Calculated properties

WS2, doped with 10^20.7 cm⁻³ Nb, grown at 1100 °C with anion share 0.85; VASP (PBEsol); log10 of the hole concentration in cm⁻³: 20.70; dopant supersaturation: -0.207 eV
titanium niobium germanide (Ti₅Nb₅Ge₆) (No. 8); r2SCAN meta-GGA; heat of formation: -0.63 eV per atom
Y-Ni-In compound Y₅Ni₂In (No. 140); r2SCAN meta-GGA; atomic volume: 24.9 A^3/atom
Ir-Zn compound IrZn (No. 221), (110) surface plane; r2SCAN meta-GGA; surface energy: 2.02 J m-2
C15 HfW₂; DFT (PBE); atomic volume: 18.4 A^3/atom; vs experiment: volume = 18.16 Å³/atom (diffraction)
Bi2 Cl1 O4 Tb1 (No. 123); HSE06 hybrid DFT (remark: 4f levels left out); calculated electronic band gap: 2.38 eV
Th-Au compound ThAu₂ (No. 191); DFT (PBE); theoretical density: 15.08 g cm⁻³; ΔE vs. competing phases: -53 meV/atom; E_coh: 4.86 eV per atom; density of states at the Fermi level: 0.56 per eV per atom
lithium metahafnate (No. 15), (131) surface plane; r2SCAN meta-GGA; surface energy: 1.05 J m-2
I2 Sc2 Si1 (No. 166); optB86b-vdW; interlayer slip barrier per unit area: 1.20 meV/Å^2; sliding barrier ΔE_slide (larger value if there are two inequivalent gaps): 1.20 meV/Å^2
Sr center in Ga₃₀In₆N₃₆; HSE06 configuration-coordinate curves (equal parabolas), with PBE+U band edges corrected to HSE06; hole capture barrier ΔE_b: 0.121 eV
hafnium gallium antimonide (HfGaSb) (No. 139); r2SCAN meta-GGA; modulus of elasticity in shear: 41 GPa; Young's modulus: 107 GPa
scandium niobium nitride (ScNbN₂) (No. 194), (0001) surface plane; DFT (PBE); work function Φ: 3.25 eV
potassium sodium copper oxide (KNa₂CuO₂) (No. 107); r2SCAN meta-GGA; net magnetization: 0.00 Bohr magnetons per atom
C1 I1 Y1 (No. 12); r2SCAN+rVV10; theoretical density: 5.14 g cm⁻³; ΔE vs. competing phases: -20 meV/atom; E_coh: 5.56 eV per atom; density of states at the Fermi level: 0.33 per eV per atom
calcium magnesium silicide (No. 194); r2SCAN meta-GGA; net magnetization: 0.00 Bohr magnetons per atom
Tb₂AlC₂H (No. 166), (0001) surface plane; r2SCAN meta-GGA; surface energy: 0.51 J m-2
cubic KSF (No. 225); HSE06 hybrid DFT; calculated electronic band gap: 9.93 eV; vs experiment: optical gap = 9.6 eV (powder, 7.3 K, exciton peak in synchrotron VUV luminescence excitation spectrum)
Si with 1×10¹³ cm⁻³ B at −0.31% strain; VASP (PBEsol) (remark: the next with an even envelope); ΔE to the next level: 12.1 meV
Lu-Au-Pb compound LuAuPb (No. 216); r2SCAN+rVV10; theoretical density: 12.95 g cm⁻³; E_coh: 4.54 eV per atom; density of states at the Fermi level: 0.057 per eV per atom
ThSi2-type barium digermanide, (112) surface plane; DFT (PBE); work function Φ: 3.26 eV
SiH₃(NiPr₂) at T = 100 °C; B3LYP-D3(BJ); reaction energy on the oxide surface: -0.71 eV
B2 O10 Rb2 Si3 (No. 24); r2SCAN meta-GGA; heat of formation: -2.79 eV per atom
Ba4Sc2Si2O11 (R-3m); r2SCAN meta-GGA; theoretical density: 5.27 g cm⁻³; ΔE vs. competing phases: 7 meV/atom; E_coh: 6.40 eV per atom
F2 O1 Tl4 (No. 121); vdW-DF-cx; calculated difference between the minimum direct gap and the fundamental band gap of the freestanding monolayer: 0.11 eV; ionisation energy of a free-standing layer: 5.11 eV; ΔE_vac across an isolated layer: 0.00 eV; calculated band gap increase from bulk to freestanding monolayer: 1.38 eV; areal magnetization of an isolated monolayer: 0 μB per nm²
lead zinc tin oxide (PbZn₄Sn₃O₁₂) (No. 161); r2SCAN+rVV10; atomic volume: 11.4 A^3/atom
TiAsTe (Immm); r2SCAN meta-GGA; atomic volume: 20.3 A^3/atom; vs experiment: volume = 20.00 Å³/atom (153 K, diffraction)
Mg2(difluoroterephthalate)(difluoroterephthalate)(pyrazine); our DFT code (PBE-D3); binding energy E_b of adsorbed NF₃: 16.6 kJ mol⁻¹; theoretical density: 0.744 g cm⁻³; largest cavity diameter (LCD): 8.65 Å; limiting pore aperture: 7.2 Å
caesium metaborate (No. 5), (100) surface plane; r2SCAN+rVV10; surface energy: 0.03 J m-2
Pr3ZnPO4 (R-3m); r2SCAN meta-GGA; heat of formation: -2.75 eV per atom
Mg-doped CuGaO₂ (10^18.5 cm⁻³) grown at 650 °C with an anion share of 0.6 and a Cu share of 1; VASP (PBEsol with hybrid band edges); acceptor ionization energy: 0.452 eV
sulvanite-type Cu₃NbTe₄; r2SCANh; atomic volume: 26.7 A^3/atom
B1 Ba2 Br2 Pd2 (No. 139); r2SCAN+rVV10; calculated electronic band gap: 0.00 eV